First-principles data

## NaAsS2 [Cc], P on the S site (4-fold site), 1-in-16 replacement
HSE06 hybrid DFT results
remark: doubtful
theoretical maximum bandgap in the neighbourhood of the Fermi energy: 0.904 eV
experimental value: undoped NaAsS2 (P21/c): band gap = 2.23 eV